DFT (PBEsol) predicts that the (100) B₂Te₅ surface (space group I4/m) (11.5 Å thick layer) has a calculated E_g of 0.68 eV.
PBE+rVV10L gives a two-dimensional structure of MoS₂Se₃TeW₂ a calculated E_g of 1.63 eV.
HSE06@PBE predicts that the (010) Ga₂GeO₇Si surface (space group Cm) (12.4 Å thick layer) has a calculated E_g of 4.53 eV.
r²SCAN+rVV10 gives the (110) Heusler Co₂MnSb surface (space group Fm3̄m) (8.4 Å thick layer) a calculated E_g of 0.00 eV.
DFT-LDA predicts that the (100) CN₂Ti₃ surface (space group C2/m) (4.5 Å thick layer) has a calculated E_g of 0.00 eV.
In experiments on bulk AlN (2H, P63mc), the band gap is 6.2 eV (direct). HSE06@PBE gives the (101̄0) aluminum nitride surface (5.4 Å thick layer) a calculated E_g of 3.74 eV.
DFT (PBEsol) gives copper iron selenide (space group P3m1) a calculated E_g of 0.00 eV.
PBE+D3(BJ) predicts that the (11-20) surface of CaFCl (space group P63/mmc) (7.9 Å film) has a calculated E_g of 5.62 eV.
HSE03 predicts that the (101̄0) AgCl₂Li surface (space group R3̄m) (7.5 Å thick layer) has a calculated E_g of 3.43 eV.
Measurements on GaAs0.25P0.75 (alloy, F-43m) find a band gap of 2.12 eV (300 K, indirect, single-crystal epitaxial film, optical measurement). GW (G0W0@PBE) gives ordered GaAs₀.₂₅P₀.₇₅ (space group P4̄3m) a calculated E_g of 1.83 eV.
Experimentally, SiO2 (P42/mnm) has an optical gap of 8.75 eV (single crystal, 290 K, optical absorption threshold). HSE06 hybrid DFT gives stishovite (SiO2) (space group P42/mnm) a calculated E_g of 7.62 eV.
DFT (PBEsol) predicts that ordered NiGe₀.₅Si₀.₅ (space group Pmm2) has a calculated E_g of 0.00 eV.
r2SCAN meta-GGA gives a two-dimensional structure of BrC₂IY₂ (space group Cm) (2 monolayers) a calculated E_g of 0.00 eV.
RPBE+U predicts that Ca₂O₆RuTi (space group P4/mmm) has a calculated E_g of 0.00 eV.
In the lab, bulk InTe (I4/mcm) shows a band gap of 0.22 eV (polycrystal, optical absorption). revPBE+D3(BJ) predicts that the (110) indium monotelluride surface (space group Fm3̄m) (4.4 Å thick layer) has a calculated E_g of 0.00 eV.
In experiments on bulk In0.5Ga0.5Sb (alloy, F-43m), the band gap is 0.34 eV. PBE+D3 gives the (112̄0) ordered In₀.₅Ga₀.₅Sb surface (space group P3m1) (9.1 Å thick layer) a calculated E_g of 0.94 eV.